Calculated properties

formula, symmetry, system, functional, remark, calculated E_gap [eV], experimental value
AgAl₂CuTe₄, I4̄, +3% biaxial strain in the (100) plane, evGW0@r2SCAN, -, 1.87, -
geikielite (MgTiO3), R-3, "+3% biaxial strain in the (11-20) plane, other dimensions held", LDA, -, 3.47, "unstrained MgTiO3 (geikielite, R-3): band gap = 3.7 eV"
AgAl₄Cu₃, Cmmm, -, HSE12s+SOC, -, 0.00, -
nickel tungstate, P2/c, +1.5% biaxial strain in the (010) plane, B1WC, not the ground state, 2.95, "unstrained NiWO4 (wolframite, P2/c): band gap = 2.97 eV"
Pt₂ZnZr, Fm3̄m, -, SOGGA, -, 0.00, -
AlB₂BaGaO₇, R3, -1.2% uniaxial strain along [11-20], HSE06, -, 6.11, -
rutile tin dioxide, P4₂/mnm, "+2% biaxial strain in the (100) plane, other dimensions held", LC-ωPBE, -, 7.87, "unstrained SnO2 (P42/mnm): band gap = 3.3 eV (powder, diffuse-reflectance absorption edge)"
wolframite-type ScNbO4, P2/c, -, HSE06, -, 5.14, "band gap = 4.8 eV (monoclinic wolframite-type, powder, UV-vis diffuse reflectance)"
foordite tin niobate, -, -4.5% biaxial strain in the (001) plane, HSE06, -, 2.39, unstrained SnNb2O6 (C2/c): band gap = 2.4 eV
CdSeTeZn, I2₁2₁2₁, -, HSE06, -, 1.56, -
CsBeBrCl2, Cc, -2.4% uniaxial strain along [100], r2SCANh, -, 6.52, -
AlAs₆Ga₅, P31m, -, HSEsol, -, 1.38, -
La₂MgO₆Si, R3̄, -, HSE06, -, 5.41, -
Mo5S6Se4, Cm, -, MGGAC, -, 1.01, -
Se₃TeZn₄, Pmm2, +1.8% shear strain between [100] and [001], SOGGA11-X, -, 3.92, -
rock-salt mercury selenide, Fm3̄m, -, HSE03, -, 0.00, HgSe (F-43m): band gap = 0.0 eV (zero-gap material)
Ca6SeTe2S3, C2, -, DD-RSH-CAM+SOC, -, 2.92, -
CsBa2TaO5, Immm, -, HSE06, -, 4.64, -
Cd2Hg2SeTe3, Pmm2, -, r2SCAN, -, 0.16, -
Si₈Ta₃Ti, C222, -, r2SCAN, -, 0.00, -
HfPbSe₃, P1̄, -, HSE06, -, 0.98, -
S₂Sn₃Te, P3̄m1, -, HSE06, -, 0.00, -
RbLiCd3O4, Cm, -0.5% uniaxial strain along [010], evGW0@r2SCAN, -, 1.99, -
Rb2Mg3SiAs4, C222, -, PBEsol+D3(BJ), -, 0.93, -
HgMoN₂, P6₃mc, -, r2SCAN, -, 0.00, -
HfNiSi2, P4/nmm, -, HSE06, -, 0.00, -
Sc2S3, C2/m, -0.75% uniaxial strain along [010], LDA, -, 0.81, unstrained Sc2S3 (Fddd): band gap = 2.8 eV
BeCdTe₄Zn₂, R3m, -, HSE06, -, 2.03, -
Sr4N2BrI, R-3m, -, HSE06, -, 2.84, -
cubic perovskite CsYbCl3, Pm-3m, +1.6% uniaxial strain along [110], r2SCANh, -, 2.25, -
Ga₃N₈Sc₅, Immm, -, DD-r2SCANH, -, 1.80, -
Br₄InK₃, I4/mmm, "+3.6% biaxial strain in the (001) plane, other dimensions held", DSH, -, 4.70, -